Computed values

CdHfF6, thin film exposing the (001) face, ca. 8 Å thick, outermost fluorine exchanged for chlorine
functional: HSE06
computed band gap Eg: 5.4 eV

monoclinic TbHO2, (010) facet, film thickness 3.6 Å
functional: GAM
magnetic moment per atom: 1.5 μB per atom

tetragonal NiAu in P4/nmm, #129, (001) facet, film thickness 13.9 Å
functional: r2SCAN+rVV10
magnetic moment per atom: 0.4 μB per atom

monoclinic ZrTiPt2Se6Te2 in Cm, #8
functional: PET-OMat-S (machine-learned potential)
remark: doubtful: it includes the strain energy of another functional's geometry
formation enthalpy: -0.8 eV/atom

rhombohedral FrKCl2 in R-3m, #166, (11-20) facet, film thickness 4.7 Å
functional: r2SCAN
ionization potential: 6.1 eV

rhombohedral Hg4Sr3ZnO8 in R-3m, #166
functional: PBEsol
Hill shear modulus: 14.14 GPa
modulus of elasticity (Hill average): 39.73 GPa
C11: 85.95 GPa
C12: 39.67 GPa
C13: 56.55 GPa
C33: 217.0 GPa

rhombohedral TiCu3Ni2 in R3m, #160
functional: SevenNet-l3i5 (machine-learned potential)
transverse acoustic velocity vT in polycrystalline form: 2.773 km s⁻¹
θD from the mean sound velocity: 401.5 K

Hf3NbTi2C6 in C2/m, neutral Hf-on-Ti antisite, 24-atom cell, from the pure elements
functional: HSE06
remark: doubtful: it includes the strain energy of another functional's geometry
formation energy E_f: -0.1 eV

cubic cobalt sulfarsenide (CoAsS) in P2_13, #198
functional: PBEsol
computed largest spacing between adjacent energy levels near the Fermi level: 0.874 eV
computed electronic gap between occupied and empty levels: 0.874 eV
experiment: CoAsS (cobaltite, Pca21): band gap 0.75 eV (298 K)

Ni5InTe in P4/mmm, neutral H interstitial, 28-atom cell
functional: HSE06
electronic density of states near the Fermi level (within about 0.4 eV): 0.400 states/eV per atom

cubic caesium hexachloroosmate (Cs2OsCl6) in Fm-3m, #225, (111) facet, film thickness 11.7 Å
functional: PBEsol
electronic density of states near the Fermi level (within about 0.2 eV): 0.752 states/eV per atom
near-EF spin polarization: -99.99 %
maximum atom-resolved spin moment: 1.418 μB

monoclinic HgSn3SbAs in P2_1/m, #11, (001) facet, film thickness 8.9 Å
functional: HSE06
remark: doubtful
work function φ: 4.2 eV

orthorhombic Sr2AgGa in Amm2, #38
functional: OFR2
electronic density of states near the Fermi level (within about 0.4 eV): 0.796 states/eV per atom

monoclinic Lu2TiO5 in P2_1/m, #11, neutral missing oxygen atom (next to 3 Lu and 1 Ti), 32-atom simulation cell
functional: PBEsol
remark: doubtful: it relaxed to a cell whose proportions differ from the given one's by over 8%
computed largest spacing between adjacent energy levels near the Fermi level: 2.317 eV
computed electronic gap between occupied and empty levels: 0.599 eV

TaAlCoCu3 in R3m
functional: r2SCAN
formation enthalpy: 0.0 eV/atom

α-boron in R-3m, #166, substitutional chromium dopant (7-fold site), 1 out of 48
functional: r2SCAN
lattice constant a: 4.987 angstrom
unit-cell parameter c: 12.52 angstrom
mean dopant–neighbour distance over the 7 closest atoms: 2.124 angstrom
volumetric strain based on volume per atom: 2.063 %

cubic NaSr4B3N6 in Im-3m, #229, neutral boron-on-nitrogen antisite, 28-atom simulation cell
functional: EV93
remark: doubtful
computed largest spacing between adjacent energy levels near the Fermi level: 1.167 eV

tetragonal MoRh in P4/mmm, #123, (110) facet, film thickness 9.6 Å
functional: PBEsol
computed band gap Eg: 0.0 eV
experiment: bulk MoRh (phase not stated): band gap 0 eV (a metal, no gap)

tetragonal platinum (Pt) in I4/mmm, #139, (110) facet, film thickness 16.6 Å
functional: r2SCAN
electronic density of states near the Fermi level (within about 0.2 eV): 1.161 states/eV per atom

tetragonal Mg4Zr5 in I4/mmm, #139, neutral missing zirconium atom (next to 6 Mg and 6 Zr), 27-atom simulation cell
functional: HSE06
remark: doubtful: the average over energy may be far from the value at the Fermi level itself, and can even change the other way
electronic density of states near the Fermi level (within about 0.4 eV): 0.786 states/eV per atom

rhombohedral magnesium cyanamide (MgCN2) in R-3m, #166, zirconium atom occupying a magnesium lattice site, 1 out of 16
functional: r2SCAN
total magnetization of the cell: 1.999 μB
maximum atom-resolved spin moment: 1.054 μB

Cd2ZnSeTe2 in Cm, (010) surface, 4.4 Å film
functional: r2SCAN
surface energy per unit area: 0.3 J/m²

tetragonal Sr2PtNSb in P4/mmm, #123, indium atom occupying an antimony lattice site, 1 out of 6
functional: HSE06
electronic density of states near the Fermi level (within about 0.4 eV): 0.228 states/eV per atom

La2GeMoO8 in I-4, neutral O vacancy (next to 1 Mo), 24-atom cell
functional: r2SCAN
average outward displacement of the defect's nearest neighbors: -0.092 angstrom
largest atomic shift in the host crystal: 0.414 angstrom

γ-CuTi-type TiAg, bismuth atom occupying a titanium lattice site, 1 out of 16
functional: r2SCAN+SOC
remark: doubtful: it includes the strain energy of another functional's geometry
ΔE_sub: 0.9 eV

Cu4CdHgSn2Te8 in Amm2
functional: PET-MAD-S 1.6+D3(BJ) (machine-learned potential)
bulk modulus K: 49 GPa

PtAu3 in Pmm2
functional: r2SCAN
lattice constant a: 2.880 angstrom
lattice constant b: 4.799 angstrom
unit-cell parameter c: 4.902 angstrom

M-yttrium niobate, manganese atom occupying a niobium lattice site, 1 out of 4
functional: mBEEF
total magnetization of the cell: 2 μB
maximum atom-resolved spin moment: 1.717 μB

monoclinic Fe4CoPt3 in C2/m, #12, silver atom occupying a platinum lattice site (next to 4 Co and 8 Fe), 1 out of 12
functional: r2SCAN+rVV10
remark: doubtful: the cells may differ in a second way, such as a distortion that only some of them made, so their differences needn't come from the stated change
ΔE_sub: 1.4 eV

tetragonal Ta2WMn in P4/mmm, #123
functional: HSE06
electronic density of states near the Fermi level (within about 0.2 eV): 0.456 states/eV per atom
average Fermi velocity: 5.940 10⁵ m/s

ScGe2 in Cmcm, (001) surface, 5.7 Å film
functional: HISS
computed band gap Eg: 0.0 eV
experiment: bulk ScGe2 (Cmcm): band gap 0 eV (a metal, no gap)

rhombohedral InSnTe in R-3m, #166, two-dimensional structure, 2-layer-thick film
functional: rev-vdW-DF2
ionization potential: 4.9 eV